First-principles data

* RhTe3 [Pmma]: r2SCAN+D4 volume 27.4 Å³ per atom
* LuPd2Si2 [I4/mmm]: r2SCAN volume 16.5 Å³ per atom
* CsSnSe3 [P-1]: r2SCAN+rVV10 volume 33.8 Å³ per atom
* SmRuGe [Pnma]: r2SCAN volume 19.3 Å³ per atom [experiment: volume = 19.11 Å³/atom (diffraction)]